First-principles data

Task: estimate the DFT-LDA result for Ge1 Sb1 Ti6 (Pm-3, #200).
Answer: density of states within about 0.2 eV of the Fermi level 1.510 states/eV per atom

Q: What does v2-sregTM give for Au3 Cu1 In2 (P3m1, #156) (constrained to the Au3AgIn2 lattice)?
A: The density of states within about 0.2 eV of the Fermi level is 0.341 states/eV per atom.

Q: What does LDA+SOC give for Mo2 Nb1 S3 Se3 (P3m1, #156) (+1% uniaxial deformation along [1-100])?
A: The density of states within about 0.2 eV of the Fermi level is 0.313 states/eV per atom.

Task: estimate the DFT (r2SCAN) result for Cu1 Mo1 Pd2 (I4/mmm, #139).
Answer: density of states within about 0.2 eV of the Fermi level 0.753 states/eV per atom and mean Fermi velocity 3.113 10⁵ m/s

Q: What does MS1 give for F6 Nb1 Pb1 (Fm-3m, #225) (remark: doubtful: the average over energy may be far from the value at the Fermi level itself, and can even change the other way)?
A: The density of states within about 0.2 eV of the Fermi level is 1.887 states/eV per atom.

Q: What does MGGAC give for Cr1 Cu1 Pt6 (Fm-3m, #225) (at 4 GPa)?
A: The density of states within about 0.2 eV of the Fermi level is 1.079 states/eV per atom, the spin polarisation near the Fermi level is 11.34 % and the largest spin moment on one atom is 3.319 μB.

Task: estimate the DFT (PBEsol) result for Co7 Mn1 Ni2 (P3m1, #156) (remark: doubtful).
Answer: density of states within about 0.2 eV of the Fermi level 1.141 states/eV per atom, spin polarisation near the Fermi level -33.33 % and largest spin moment on one atom 1.657 μB

Task: estimate the rSCAN result for Au1 V1 (P4/mmm, #123) (-1.5% uniaxial deformation along [001]).
Answer: density of states within about 0.2 eV of the Fermi level 1.250 states/eV per atom and mean Fermi velocity 3.449 10⁵ m/s

Q: What does MS1 give for PuBi (Fm-3m)?
A: The density of states within about 0.2 eV of the Fermi level is 3.378 states/eV per atom, the mean Fermi velocity is 0.846 10⁵ m/s, the spin polarisation near the Fermi level is 94.39 % and the largest spin moment on one atom is 5.105 μB.
As measured, it has an ordered moment of 0.5 μB (for Pu).

Q: What does DFT (r2SCAN) give for Cu1 Ni1 Rh4 (P3m1, #156) (-1.6% uniaxial deformation along [0001])?
A: The density of states within about 0.2 eV of the Fermi level is 1.100 states/eV per atom, the spin polarisation near the Fermi level is -13.93 % and the largest spin moment on one atom is 1.020 μB.

Q: What does SCAN+rVV10 give for Au1 Hg3 Sr4 (Pmm2, #25)?
A: The density of states within about 0.2 eV of the Fermi level is 0.796 states/eV per atom.

Task: estimate the hybrid DFT (HSE06) result for SrMgZn2Ga2 (P-3m1).
Answer: density of states within about 0.2 eV of the Fermi level 0.281 states/eV per atom

Q: What does DFT-LDA give for Ag5 Al1 Pd3 (Imm2, #44) ((010)-plane biaxial strain: +2.4%)?
A: The density of states within about 0.2 eV of the Fermi level is 0.311 states/eV per atom.

Q: What does BEEF-vdW give for Hf2 Se4 Te2 Zr1 (Cm, #8) (at 2 GPa)?
A: The density of states within about 0.2 eV of the Fermi level is 0.157 states/eV per atom.

Task: estimate the DFT (PBEsol) result for rhombohedral bismuth (-1.5% uniaxial deformation along [11-20]) (remark: doubtful: the k-mesh, or the interpolation on it, may be too coarse).
Answer: density of states within about 0.2 eV of the Fermi level 0.108 states/eV per atom

Task: estimate the hybrid DFT (HSE06) result for Mg2 O1 Sc6 (Fm-3m, #225) ((110)-plane biaxial strain: -1.5%).
Answer: density of states within about 0.2 eV of the Fermi level 0.692 states/eV per atom, energy relative to the unstrained cell 4.521 meV/atom and mean in-plane stress, positive in tension -2.404 GPa

Q: What does hybrid DFT (HSE06) give for SrPd2Si2 (P4/nmm) (+1.12% shear strain between [001] and [110])?
A: The density of states within about 0.2 eV of the Fermi level is 0.365 states/eV per atom.

Q: What does BEEF-vdW give for beta-tungsten monoboride?
A: The density of states within about 0.2 eV of the Fermi level is 0.414 states/eV per atom and the mean Fermi velocity is 6.356 10⁵ m/s.

Task: estimate the DFT (r2SCAN) result for Nb3Pt5 (P4/mmm).
Answer: density of states within about 0.2 eV of the Fermi level 0.619 states/eV per atom, shear modulus (Hill average) 105.3 GPa, Young's modulus (Hill average) 275.8 GPa, elastic constant C11 417.6 GPa, elastic constant C12 110.0 GPa and elastic constant C13 181.1 GPa

Q: What does LAK give for Mo1 Nb5 (Cmmm, #65)?
A: The density of states within about 0.2 eV of the Fermi level is 1.196 states/eV per atom.

Q: What does DFT (r2SCAN) give for Au1 Mo3 (Pm-3n, #223)?
A: The density of states within about 0.2 eV of the Fermi level is 0.663 states/eV per atom.

Task: estimate the r²SCAN+D3(BJ) result for Cd2Zn3Ga3 (R32) (+1% biaxial strain in the (0001) plane) (remark: doubtful).
Answer: density of states within about 0.2 eV of the Fermi level 0.320 states/eV per atom

Task: estimate the DFT (r2SCAN) result for As1 Au1 Sr1 (P-6m2, #187) (remark: doubtful: the average over energy may be far from the value at the Fermi level itself, and can even change the other way).
Answer: density of states within about 0.2 eV of the Fermi level 0.056 states/eV per atom

Q: What does PBEsol+SOC give for Mo1 Re1 S6 Ti1 (P3m1, #156) (constrained to the TiMoReSe6 lattice) (remark: doubtful)?
A: The density of states within about 0.2 eV of the Fermi level is 0.474 states/eV per atom and the largest spin moment on one atom is 0.036 μB.